* MgZn4Te5 (P3m1): r2SCAN+rVV10 calculated E<sub>g</sub> 1.83 eV
* SrRb<sub>4</sub>Cl<sub>6</sub> (No. 167): HSE calculated E<sub>g</sub> 6.40 eV
* ZnNiGd (No. 189): r²SCAN calculated E<sub>g</sub> 0.00 eV
* antimony arsenide (SbAs) (No. 160): r2SCAN+D4 calculated E<sub>g</sub> 0.00 eV [measured: band gap = 0 eV (metallic, no gap)]
* LuLi<sub>3</sub>O<sub>3</sub> (No. 148): HSE calculated E<sub>g</sub> 6.29 eV
* BiPd<sub>2</sub>BaSb (No. 11): r2SCAN+rVV10 calculated E<sub>g</sub> 0.00 eV
* MgInI3 (Cmcm): HSE calculated E<sub>g</sub> 3.11 eV
* CdZn4S5 (P3m1): HSE calculated E<sub>g</sub> 2.59 eV [measured: CdZn4S5 (alloy, F-43m): band gap = 3.25 eV (film, 190 nm, optical absorption)]
* BeCu<sub>2</sub>GeS<sub>4</sub> (No. 82): HSE calculated E<sub>g</sub> 2.20 eV
* SbTe<sub>2</sub>F<sub>6</sub> (No. 2): HSE calculated E<sub>g</sub> 1.18 eV
* Al<sub>2</sub>Co<sub>2</sub>Si (No. 164): r²SCAN calculated E<sub>g</sub> 0.00 eV
* InSmBa<sub>2</sub>Se<sub>5</sub> (No. 36): HSE (remark: 4f levels left out) calculated E<sub>g</sub> 1.97 eV
* Nb<sub>36</sub>PdSr<sub>5</sub>O<sub>96</sub> (No. 6): HSE calculated E<sub>g</sub> 2.65 eV
* Mg2SeS (R-3m): DD-RSH-CAM with spin-orbit coupling calculated E<sub>g</sub> 3.28 eV
* gadolinium nickelate (GdNiO<sub>3</sub>) (No. 62): r²SCAN calculated E<sub>g</sub> 0.00 eV
* Cs3Ta(O2)4 (I-42m): HSE calculated E<sub>g</sub> 5.31 eV
* dilithium diselenide (Li<sub>2</sub>Se<sub>2</sub>) (No. 194): HSE calculated E<sub>g</sub> 1.08 eV
* Rb<sub>2</sub>CaC<sub>2</sub>O<sub>6</sub> (No. 166): HSE calculated E<sub>g</sub> 6.55 eV
* CaSrGe (No. 62): HSE calculated E<sub>g</sub> 0.87 eV
* Sc<sub>2</sub>Ba<sub>2</sub>O<sub>5</sub> (No. 46): DD-r2SCANH with spin-orbit coupling calculated E<sub>g</sub> 5.11 eV
* Tb<sub>2</sub>SiO<sub>4</sub>Se (No. 57): DD-RSH-CAM (remark: 4f levels left out) calculated E<sub>g</sub> 4.32 eV
* NaRb<sub>3</sub> (No. 194): r2SCAN+rVV10 calculated E<sub>g</sub> 0.00 eV
* CuBa<sub>2</sub>O<sub>4</sub> (No. 139): r2SCAN+rVV10 calculated E<sub>g</sub> 0.00 eV
* ScSeS (P-1): G0W0 with spin-orbit coupling calculated E<sub>g</sub> 2.15 eV
* tellurobismuthite (dibismuth tritelluride): HSE calculated E<sub>g</sub> 1.06 eV [measured: band gap = 0.15 eV (tellurobismuthite)]
* Zr<sub>3</sub>MgO (No. 63): HSE calculated E<sub>g</sub> 0.00 eV
* Bi<sub>3</sub>Ba<sub>2</sub>RbO<sub>9</sub> (No. 164): HSE calculated E<sub>g</sub> 0.00 eV
* Cu8Sn3WSe4S8 (Cm): HSE calculated E<sub>g</sub> 0.63 eV
* Ra3Lu4O9 (R-3): HSE calculated E<sub>g</sub> 4.62 eV
* Ta<sub>3</sub>O<sub>8</sub> (No. 26): HSE calculated E<sub>g</sub> 0.00 eV
* Ba<sub>2</sub>Zn<sub>2</sub>P<sub>2</sub>O<sub>11</sub>Se (No. 14): HSE calculated E<sub>g</sub> 6.28 eV
* MgGe2B2O8 (P-1): HSE calculated E<sub>g</sub> 5.08 eV